DFT results

tetragonal KLaRu2O6 (P4/mmm) | SevenNet-l3i5 (machine-learned potential) | volume per atom 13 A^3/atom
monoclinic CoNi2B3 (C2/m) | MACE-MPA-0 (machine-learned potential) | volume per atom 8 A^3/atom
1T-SnSe2 (P-3m1), +2.4% biaxial strain in the (0001) plane | PET-OMAD-S+D3(BJ) (machine-learned potential) (remark: doubtful: it relaxed to a cell whose proportions differ from the given one's by over 8%) | volume per atom 23 A^3/atom; vs observed: unstrained SnSe2 (P-3m1): volume = 25.73 Å³/atom (diffraction)
monoclinic Ru2CoNiSi8 (P2/m) | PBE | volume per atom 14 A^3/atom
LaPd3N2I2 (Cc) | PBE | volume per atom 24 A^3/atom
tetragonal Sn5CdO6 (P4mm) | PBE+D3(BJ) | volume per atom 18 A^3/atom
monoclinic Sc4GaN5 (C2/m) | PBEsol | volume per atom 11 A^3/atom
monoclinic NbMoS4 (Pm) | GFN1-xTB (tight binding) | volume per atom 17 A^3/atom
Al4SbAs3 (P-43m) | PW91 | volume per atom 25 A^3/atom
tetragonal LaGdV2O6 (P4/mmm) | CHGNet 0.3.0 (machine-learned potential) (remark: not the ground state) | volume per atom 12 A^3/atom
monoclinic Zr4Al2SbP (Pm) | PBEsol | volume per atom 19 A^3/atom
hexagonal W3ReSe8 (P-6m2), 4.5 GPa | GFN1-xTB (tight binding) | volume per atom 18 A^3/atom
orthorhombic GaAlAsSb (Pmm2) | PBE | volume per atom 27 A^3/atom
Au3CuSn4 (P2/m) | PBE | volume per atom 23 A^3/atom
RhMnS4 (P21/c) | MACE-MPA-0 (machine-learned potential) | volume per atom 15 A^3/atom
tetragonal CdHgTe2 (P4/mmm) | PET-OMat-S (machine-learned potential) | volume per atom 29 A^3/atom